First-principles data

Q: What does DFT (PBEsol) give for MnGeF6 [R-3]?
A: The largest atomic moment is 4.16 μB, the magnetisation is 0.00 T and the lead of parallel spins over the best other order is -10 meV per magnetic atom.

Q: What does r2SCAN meta-GGA give for LaPtSb [P63mc]?
A: The density is 9.90 g/cm³, the energy above competing phases is -98 meV/atom, the cohesive energy is 5.39 eV/atom and the states at Fermi level is 0.20 per eV per atom.

Q: What does r2SCAN meta-GGA give for Cs2ScTlH6 [Fm-3m]?
A: The formation energy is -0.24 eV/atom.

Q: What does DFT (PBE) give for USeS [Pnma]?
A: The formation energy is -1.30 eV/atom.

Q: What does r2SCAN meta-GGA give for TiMnPt [Pnma]?
A: The volume is 15.3 Å³/atom.

Task: estimate the r²SCAN+rVV10 result for La(OH)3·5H2O [Cm].
Answer: volume 9.3 Å³/atom

Task: estimate the r2SCAN meta-GGA result for Mn4Co7Si6 [Im-3m] (remark: the magnetic order is undecided).
Answer: largest atomic moment 3.50 μB, magnetisation 1.04 T, size of the spin polarisation at Fermi level 29 % and lead of parallel spins over the best other order 59 meV per magnetic atom

Q: What does r²SCAN+rVV10 give for Mg3SbAs [C2/m]?
A: The formation energy is -0.63 eV/atom.

Task: estimate the DFT (PBE) result for CsSrBrCl2 [Pnma].
Answer: net magnetic moment 0.00 μB/atom

Q: What does r2SCAN meta-GGA give for Sc2NiH9 [Immm]?
A: The largest atomic moment is 0.65 μB, the magnetisation is 0.00 T, the size of the spin polarisation at Fermi level is 0.0 % and the lead of parallel spins over the best other order is -27 meV per magnetic atom.

Q: What does r2SCAN meta-GGA give for Ca2Ni3Ru3B4 [Cmmm]?
A: The net magnetic moment is 0.00 μB/atom.

Task: estimate the r2SCAN meta-GGA result for cubic CsHgCl3 [Pm-3m].
Answer: formation energy -1.43 eV/atom

Q: What does r²SCAN+rVV10 give for Zn2CoSe3·8H2O [Pmn21]?
A: The volume is 11.8 Å³/atom.

Task: estimate the r2SCAN meta-GGA result for LiNiFe2O4 [I-4m2].
Answer: volume 9.0 Å³/atom

Task: estimate the DD-r²SCANH with spin-orbit coupling result for PbTh3O7 [P21/m].
Answer: theoretical band gap 4.52 eV

Task: estimate the r2SCAN meta-GGA result for Y3Co8 [Im-3m].
Answer: largest atomic moment 1.98 μB, magnetisation 0.82 T, size of the spin polarisation at Fermi level 28 % and lead of parallel spins over the best other order 61 meV per magnetic atom

Q: What does r²SCAN+U give for Mn2Cr3O8 [C2/m]?
A: The largest atomic moment is 3.73 μB, the magnetisation is 1.35 T, the size of the spin polarisation at Fermi level is 100 % and the lead of parallel spins over the best other order is 4 meV per magnetic atom.

Task: estimate the r²SCAN+rVV10 result for TiHCl [R-3m].
Answer: formation energy -1.17 eV/atom

Task: estimate the r²SCAN+rVV10 result for Pd3Br2Cl4 [C2/m].
Answer: net magnetic moment 0.00 μB/atom

Q: What does r2SCAN meta-GGA give for Sr2CeF8 [I-42m]?
A: The density is 4.19 g/cm³ and the cohesive energy is 5.42 eV/atom.

Task: estimate the r2SCAN meta-GGA result for EuRu2Si2 [I4/mmm].
Answer: volume 17.4 Å³/atom

Q: What does DFT (PBE) give for K6AsI3 [P-31c]?
A: The formation energy is -0.97 eV/atom.

Task: estimate the r2SCAN meta-GGA result for YRh3Si2 [P6/mmm].
Answer: net magnetic moment 0.00 μB/atom

Task: estimate the r2SCAN meta-GGA result for Na2ZnSiO4 [Pc].
Answer: volume 12.5 Å³/atom
Experiment gives it a volume of 12.51 Å³/atom (diffraction).

Task: estimate the HSE06 hybrid DFT result for Rb3AuGe4 [Pmmn].
Answer: theoretical band gap 1.29 eV

Q: What does DFT (PBE) give for Zr2Ni2Sn [P4/mbm]?
A: The net magnetic moment is 0.00 μB/atom.

Q: What does DFT (PBE) give for YTiGe [I4/mmm]?
A: The largest atomic moment is 0.78 μB, the magnetisation is 0.28 T, the size of the spin polarisation at Fermi level is 6 % and the lead of parallel spins over the best other order is 21 meV per magnetic atom.

Task: estimate the r2SCAN meta-GGA result for hulsite (Fe3O2(BO3)).
Answer: net magnetic moment 0.48 μB/atom

Task: estimate the r2SCAN meta-GGA result for the (102) surface of Zr3Cd [P4/mmm].
Answer: surface energy 1.56 J/m2

Task: estimate the r2SCAN meta-GGA result for GdFe3B2 [P6/mmm].
Answer: largest atomic moment 7.31 μB, magnetisation 0.35 T, size of the spin polarisation at Fermi level 55 % and lead of parallel spins over the best other order -104 meV per magnetic atom

Task: estimate the r2SCAN meta-GGA result for ordered NaIn0.5Ga0.5Te2 [I-4].
Answer: shear modulus 6.9 GPa and Young's modulus 18.9 GPa

Task: estimate the r²SCAN+rVV10 result for MoBr3 [P-62m].
Answer: formation energy -0.74 eV/atom
In the lab, MoBr3 (phase not stated) shows a formation enthalpy of -284 kJ/mol (298 K).